Compound	Space group	Case	observed	Functional	Remark	Result
ordered Cd<sub>0.5</sub>Zn<sub>0.5</sub>Te	P3m1	-	-	PET-OMat-S+D3(BJ) (machine-learned potential)	-	elastic constant C44 12.76 GPa; Poisson's ratio (Hill average) 0.343; longitudinal speed of sound in a polycrystal 3.321 km/s; transverse speed of sound in a polycrystal 1.624 km/s; elastic Debye temperature 172.2 K
TaYO<sub>4</sub>	P4/nbm	-	TaYO4 (C2/c): band gap = 5.0 eV (transmittance)	HSE06	-	calculated smallest direct gap 5.870 eV
MnCdSeTe	R3m	+2% uniaxial deformation along [0001], cell otherwise fixed	-	PBEsol	not the ground state	mean distance to the nearest neighbour 2.640 Å; shortest distance from Se to its first shell of neighbours 2.595 Å; longest distance from Se to its first shell of neighbours 2.652 Å
Al3GaO6	R3	+2% biaxial strain in the (0001) plane	-	PBEsol	-	volume 9.1 Å³ per atom
MnCo2	P-3m1	+2% uniaxial strain along [1-100]	-	PBEsol	-	mean transverse strain -0.482 %
wurtzite InN	P63mc	+0.5% biaxial strain in the (11-20) plane	InN (F-43m): highest zone-centre phonon = 457 cm⁻¹ (film, Raman scattering)	SevenNet-l3i5+D3(BJ) (machine-learned potential)	without LO-TO splitting	highest zone-center phonon 563 cm⁻¹
AlGaNP	Pmm2	+1.5% [100] uniaxial strain	-	PBEsol	-	volume 15.2 Å³ per atom
Ga5P4As	R3m	-	-	PBE	-	hole mass (harmonic mean over directions) 0.199 m_e
ordered AlP<sub>0.25</sub>As<sub>0.5</sub>Sb<sub>0.25</sub>	P3m1	-	-	PBEsol	-	electron effective mass 0.18 electron masses
alpha-quartz SiO<sub>2</sub>	P3<sub>2</sub>21	(0001)-plane biaxial strain: -1%	unstrained SiO2 (P3221): volume = 12.56 Å³/atom (diffraction)	non-SCC DFTB (tight binding)	-	volume 12.1 Å³ per atom
Ga<sub>3</sub>AsP<sub>2</sub>O<sub>12</sub>	C2	(100)-plane biaxial strain: -0.8%	-	PBEsol	-	lowest optical phonon at the zone centre (negative if imaginary) 48.80 cm⁻¹; mean electronic relative permittivity 2.899; long-wavelength refractive index (mean over directions) 1.703
Ag	R-3m	-3% [1-100] uniaxial strain	-	r2SCAN	doubtful	energy relative to the unstrained cell 4.561 meV/atom
Pb<sub>2</sub>ZrBa<sub>3</sub>O<sub>9</sub>	P-3m1	-	-	r2SCAN	-	formation energy -2.48 eV per atom
ordered Ba<sub>0.5</sub>Ca<sub>0.5</sub>TiO<sub>3</sub>	P4/mmm	-	-	optB88-vdW	doubtful	hole mass (harmonic mean over directions) 1.166 m_e
PbSb	P-6m2	-	-	LDA	-	density of states within about 0.2 eV of the Fermi level 0.531 states/eV per atom; mean Fermi velocity 11.72 10⁵ m/s
L10 PdFe	P4/mmm	at 10 gigapascals	Fe0.5Pd0.5 (alloy, Fm-3m) at ambient pressure: saturation moment per atom = 1.586 μB	r2SCAN	-	magnetic moment 1.73 μB per atom
ordered In<sub>1.5</sub>Al<sub>0.5</sub>PBi	R3m	constrained to the In<sub>3</sub>AlP<sub>2</sub>Sb<sub>2</sub> lattice	-	PBEsol	-	mean distance to the nearest neighbour 2.605 Å; mean distance from the Bi site to its 4 nearest neighbours 2.772 Å
tetragonal BiOI	P4/nmm	-	density = 7.92 g/cm³, a = 3.99, c = 9.14 Å (PbFCl type)	PBE+D3(BJ)	-	density 8.005 g/cm³; mean distance to the nearest neighbour 2.692 Å; lattice constant a 4.002 Å; lattice constant c 9.117 Å; mean distance from the I site to its 18 nearest neighbours 3.872 Å
SnZrSr<sub>2</sub>O<sub>6</sub>	P4/m	-	-	PBEsol	-	volume 13.5 Å³ per atom
TaLi<sub>5</sub>S<sub>5</sub>	C2/m	-	-	HSE06@PBE	-	calculated band gap 1.80 eV
MgGe<sub>2</sub>O<sub>5</sub>	Cmcm	at 5 gigapascals	-	PBEsol	-	lattice constant a 3.601 Å; lattice constant b 9.623 Å; lattice constant c 9.621 Å; density 4.971 g/cm³; mean distance to the nearest neighbour 1.853 Å; mean distance from the Ge site to its 6 nearest neighbours 1.912 Å
TiTaNbN3	P3m1	-	-	r2SCAN	-	density of states within about 0.2 eV of the Fermi level 0.415 states/eV per atom
Sb<sub>2</sub>OS<sub>2</sub>	-	sheet, +2.4% in-plane uniaxial strain perpendicular to the shortest lattice vector	-	r2SCAN	-	energy relative to the unstrained cell 1.558 meV/atom; uniaxial stress, positive in tension 0.541 N/m
SrCaH4	Pmn21	-	-	PET-OMat-S (machine-learned potential)	-	bulk modulus 41 GPa
Ti2HfCN2	Immm	-	-	PBEsol	-	volume 10.3 Å³ per atom
cinnabar-type CdTe	P3121	-	CdTe (F-43m): volume = 34.01 Å³/atom (diffraction)	MACE-MPA-0 (machine-learned potential)	-	volume 32.2 Å³ per atom
Li4Na2HgPb	P4/mmm	+0.8% biaxial strain in the (001) plane	-	PET-OMAD-S (machine-learned potential)	-	volume 20.6 Å³ per atom
ordered W<sub>0.6</sub>Mo<sub>0.4</sub>	C2/m	(001)-plane biaxial strain: +0.8%	-	r2SCAN	-	density of states within about 0.2 eV of the Fermi level 0.469 states/eV per atom; energy relative to the unstrained cell 3.251 meV/atom; mean in-plane stress, positive in tension 4.245 GPa
AgTe	F-43m	-	-	PBE	-	formation energy 0.07 eV per atom
SnTaSe<sub>4</sub>	P2/m	-	-	LDA	-	density of states within about 0.2 eV of the Fermi level 0.435 states/eV per atom
AlCo	C2/m	FM spin arrangement	-	r2SCAN	-	magnetic moment 0.38 μB per atom
In	Fm-3m	-	In (I4/mmm): volume = 25.49 Å³/atom (diffraction)	PBEsol	-	volume 25.6 Å³ per atom